Calculated properties

Within r²SCAN, orthorhombic SnCdCu2S2Se2 (Fmm2, no. 42) (at the lattice parameters of Cu2CdGeS2Se2) is found to have a computed band gap of 0.33 eV.
Within SOGGA, rhombohedral MgGe3S2Se2 (R-3m, no. 166) is found to have a harmonic average of the effective mass of holes over crystal directions of 0.242 m_e.
trigonal Ni2Pt7 (P-31m, no. 162) was studied in HSEsol, where its V/N equals 14.2 Å³/atom.
Within PBEsol, cubic Ni2Ti (Fd-3m, no. 227) is found to have a lowest zone-center optical phonon frequency (negative if imaginary) of -39.37 1/cm.
rhombohedral AlGaIn6Sb8 (R3m, no. 160) was studied in HSE06, where its computed lowest direct bandgap equals 0.240 eV.
tetragonal GaIrO4 (I41md, no. 109) was studied in r2SCAN+D3(BJ)-ATM+SOC, where its V/N equals 10.2 Å³/atom.
Within LDA, macedonite (TiPbO3) (biaxial ε∥ = +1.5%, (110) plane) is found to have a V/N of 12.4 Å³/atom. As measured, unstrained TiPbO3 (P4mm) has a volume of 12.66 Å³/atom (90 K, diffraction).
Within rVV10, orthorhombic GePb3C3Sn (Pmm2, no. 25) is found to have a bulk modulus K of 63 GPa.
Within Stillinger-Weber (force field), zinc-blende HgSe (F-43m) (-1% uniaxial strain along [111]) (remark: without LO-TO splitting) is found to have a highest-frequency Γ mode without LO–TO splitting of 217 1/cm. In the lab, unstrained HgSe (F-43m) shows a highest zone-centre phonon of 133 cm⁻¹ (90 K, Raman scattering).
trigonal RuNbHfN3 (P312, no. 149) was studied in PBEsol, where its enthalpy of formation equals -0.85 eV per atom.
Within PBEsol, Cu2Al2S3O (Pm) is found to have a Debye temperature from elastic constants of 401.4 K.
monoclinic AlScPAs (Cc, no. 9) was studied in PET-OMat-S (machine-learned potential) (remark: without LO-TO splitting), where its highest-frequency Γ mode without LO–TO splitting equals 379 1/cm.
tetragonal CuNa2KO2 (I4/mmm, no. 139) was studied in PET-MAD-S 1.6+D3(BJ) (machine-learned potential), where its V/N equals 15.9 Å³/atom.
orthorhombic Al2B3N4P (Imm2, no. 44) was studied in TASK (remark: doubtful), where its harmonic average of the effective mass of holes over crystal directions equals 0.385 m_e.
Within HSE06, PdCuS2 (Pmna) (on the lattice of PtCuS2) is found to have a near-Fermi-level density of states (DOS, window half-width ≈ 0.2 eV) of 0.241 states/eV per atom.
rhombohedral Zn4CdSe2Te3 (R3m, no. 160) (under uniaxial strain of +2% in the [1-100] direction, other dimensions fixed) was studied in PBEsol (remark: without LO-TO splitting), where its highest-frequency Γ mode without LO–TO splitting equals 218 1/cm.
rhombohedral BiIn2Se (R-3m, no. 166) was studied in LDA, where its lowest zone-center optical phonon frequency (negative if imaginary) equals 81.98 1/cm.
Within PBEsol, orthorhombic Al2GaN3 (Immm, no. 71) (biaxial ε∥ = -0.75%, (010) plane) is found to have a V/N of 8.6 Å³/atom.
orthorhombic HfCuAgSe3 (Cmcm, no. 63) was studied in PET-OMat-S (machine-learned potential) (remark: without LO-TO splitting), where its highest-frequency Γ mode without LO–TO splitting equals 202 1/cm.
tetragonal AlAg8 (I4/mmm, no. 139) was studied in r2SCAN-L, where its V/N equals 17.4 Å³/atom.
orthorhombic Pb3Mo2Sb (Fmm2, no. 42) was studied in LDA, where its near-Fermi-level density of states (DOS, window half-width ≈ 0.2 eV) equals 0.632 states/eV per atom.
Within PET-OMAD-S (machine-learned potential), monoclinic Sr2Ca2Cd2P2BiSb (Cm, no. 8) is found to have an arithmetic mean of the Voigt and Reuss shear moduli of 24.32 GPa, a Hill Young's modulus EH of 60.70 GPa, a polycrystalline Poisson's ratio ν (Hill average) of 0.248, a longitudinal wave speed cL in a polycrystal of 3.726 km/s, a transverse elastic wave velocity in the polycrystal of 2.157 km/s and a Debye temperature from elastic constants of 235.5 K.
monoclinic In2SSe2 (Cm, no. 8) was studied in AFQMC, where its atomisation energy per atom equals 3.370 eV per atom.
Within HSE06, orthorhombic Pt5Fe (Cmmm, no. 65) (remark: without LO-TO splitting) is found to have a highest-frequency Γ mode without LO–TO splitting of 203 1/cm.